crystal & space group & case & theory & result & measured \\
\hline
ScInN₂ & C2/m & uniaxial strain ∥ [001]: +2.4%, transverse dimensions constant & PET-MAD-S 1.6 (machine-learned potential) & strain energy per atom 7.301 meV per atom; uniaxial normal stress (compression negative) 8.064 GPa & - \\
vacancy-ordered double perovskite Cs₂TeCl₆ & - & -0.5% uniaxial strain parallel to [110] & DFT (LDA) & volume per atom 28.6 Å³/atom & unstrained Cs2TeCl6 (Fm-3m): volume 31.69 Å³/atom (diffraction) \\